[r2SCAN+rVV10] rhombohedral B2BiEuO6 (R-3) (remark: the magnetic order is undecided): maximum magnetic moment on an individual atom = 6.00 μB, magnetic polarization J = 0.55 T, ferromagnetic stabilization energy relative to the lowest competing magnetic order = 0.0 meV per magnetic atom
[DFT-r2SCAN] tetragonal Fe6Hf2Sc (I41/amd): maximum magnetic moment on an individual atom = 2.47 μB, magnetic polarization J = 0.95 T, magnitude of the spin polarisation of the Fermi-level density of states = 1 %, ferromagnetic stabilization energy relative to the lowest competing magnetic order = 163 meV per magnetic atom
[DFT (LDA)] Co2IrGa2 (P4/mmm) (remark: the magnetic order is undecided): maximum magnetic moment on an individual atom = 1.61 μB, magnetic polarization J = 0.32 T, magnitude of the spin polarisation of the Fermi-level density of states = 58 %, ferromagnetic stabilization energy relative to the lowest competing magnetic order = 0.0 meV per magnetic atom
[DFT-r2SCAN] orthorhombic FeNiO4V (Imma): maximum magnetic moment on an individual atom = 3.52 μB, magnetic polarization J = 0.16 T [observed: FeNiO4V (spinel, Fd-3m): saturation moment per atom 0.1 μB]
[r2SCAN+rVV10] orthorhombic CrCuSe4Sn (Imma): maximum magnetic moment on an individual atom = 2.91 μB, magnetic polarization J = 0.00 T, ferromagnetic stabilization energy relative to the lowest competing magnetic order = -9 meV per magnetic atom
[DFT-r2SCAN] monoclinic CoF4Li (P21/c): maximum magnetic moment on an individual atom = 3.02 μB, magnetic polarization J = 0.00 T, ferromagnetic stabilization energy relative to the lowest competing magnetic order = -70 meV per magnetic atom [observed: ordered moment 3.62 μB (for Co, at 2 K, by neutron diffraction, on a powder)]
[DFT-r2SCAN] cubic Fe4PdRh3 (Im-3m): maximum magnetic moment on an individual atom = 3.38 μB, magnetic polarization J = 1.76 T, magnitude of the spin polarisation of the Fermi-level density of states = 82 %, ferromagnetic stabilization energy relative to the lowest competing magnetic order = 21 meV per magnetic atom
[DFT-r2SCAN] orthorhombic EuH8Tc (Amm2): maximum magnetic moment on an individual atom = 6.62 μB, magnetic polarization J = 0.10 T, magnitude of the spin polarisation of the Fermi-level density of states = 6 %, ferromagnetic stabilization energy relative to the lowest competing magnetic order = -26 meV per magnetic atom
[DFT-PBE] tetragonal Fe2Ge2La (I4/mmm): maximum magnetic moment on an individual atom = 1.29 μB, magnetic polarization J = 0.00 T, magnitude of the spin polarisation of the Fermi-level density of states = 0.0 %, ferromagnetic stabilization energy relative to the lowest competing magnetic order = -75 meV per magnetic atom
[DFT-r2SCAN] orthorhombic CuGe2MnTh (Cmme): maximum magnetic moment on an individual atom = 3.42 μB, magnetic polarization J = 0.43 T, magnitude of the spin polarisation of the Fermi-level density of states = 52 %, ferromagnetic stabilization energy relative to the lowest competing magnetic order = 7 meV per magnetic atom
[DFT-r2SCAN] monoclinic Gd2O7Os (Cc): maximum magnetic moment on an individual atom = 6.82 μB, magnetic polarization J = 0.00 T, ferromagnetic stabilization energy relative to the lowest competing magnetic order = -2 meV per magnetic atom
[PBE+U] orthorhombic Fe2O4Sr (Ama2): maximum magnetic moment on an individual atom = 3.56 μB, magnetic polarization J = 0.00 T, ferromagnetic stabilization energy relative to the lowest competing magnetic order = -361 meV per magnetic atom
[DFT-r2SCAN] orthorhombic CeO9Ta3 (Pmmm): maximum magnetic moment on an individual atom = 0.92 μB, magnetic polarization J = 0.00 T, ferromagnetic stabilization energy relative to the lowest competing magnetic order = -1 meV per magnetic atom
[DFT-r2SCAN] orthorhombic CrCs2Te2 (Ibam): maximum magnetic moment on an individual atom = 3.72 μB, magnetic polarization J = 0.21 T, magnitude of the spin polarisation of the Fermi-level density of states = 100 %, ferromagnetic stabilization energy relative to the lowest competing magnetic order = 4 meV per magnetic atom
[DFT-PBE] VAu3 (Pm-3m): maximum magnetic moment on an individual atom = 2.62 μB, magnetic polarization J = 0.00 T, magnitude of the spin polarisation of the Fermi-level density of states = 0.0 %, ferromagnetic stabilization energy relative to the lowest competing magnetic order = -20 meV per magnetic atom
[HSE06+D3] alpha-Cl3Mo: maximum magnetic moment on an individual atom = 1.95 μB, magnetic polarization J = 0.00 T, ferromagnetic stabilization energy relative to the lowest competing magnetic order = -246 meV per magnetic atom
[r2SCAN+rVV10] tetragonal FeMnO6Sb (P42nm): maximum magnetic moment on an individual atom = 3.88 μB, magnetic polarization J = 0.00 T, ferromagnetic stabilization energy relative to the lowest competing magnetic order = -21 meV per magnetic atom
[DFT-r2SCAN] tetragonal Br6K2Ru (I4/mmm): maximum magnetic moment on an individual atom = 1.40 μB, magnetic polarization J = 0.00 T, ferromagnetic stabilization energy relative to the lowest competing magnetic order = -20 meV per magnetic atom
[DFT-PBE] trigonal CrF6MnNa (P-31c): maximum magnetic moment on an individual atom = 4.21 μB, magnetic polarization J = 0.82 T, ferromagnetic stabilization energy relative to the lowest competing magnetic order = 2 meV per magnetic atom [observed: CrF6MnNa (phase not stated): saturation moment per atom 0.67 μB (4.2 K)]
[DFT-r2SCAN] MnFe2Ir3 (P-3m1) (remark: the magnetic order is undecided): maximum magnetic moment on an individual atom = 3.74 μB, magnetic polarization J = 0.61 T, magnitude of the spin polarisation of the Fermi-level density of states = 52 %, ferromagnetic stabilization energy relative to the lowest competing magnetic order = -81 meV per magnetic atom
[r2SCAN+rVV10] tetragonal LaRhSi (P4/nmm): maximum magnetic moment on an individual atom = 0.06 μB, magnetic polarization J = 0.03 T, magnitude of the spin polarisation of the Fermi-level density of states = 70 %, ferromagnetic stabilization energy relative to the lowest competing magnetic order = 5 meV per magnetic atom
[r2SCAN+U] triclinic F30Mn5Sb2 (P-1): maximum magnetic moment on an individual atom = 2.38 μB, magnetic polarization J = 0.00 T, ferromagnetic stabilization energy relative to the lowest competing magnetic order = -2 meV per magnetic atom
[DFT-r2SCAN] tetragonal AcFMnSi (P4/nmm): maximum magnetic moment on an individual atom = 3.73 μB, magnetic polarization J = 0.00 T, magnitude of the spin polarisation of the Fermi-level density of states = 0.0 %
[r2SCAN+rVV10] monoclinic Cl4W (P21/c): maximum magnetic moment on an individual atom = 1.05 μB, magnetic polarization J = 0.00 T, ferromagnetic stabilization energy relative to the lowest competing magnetic order = -3 meV per magnetic atom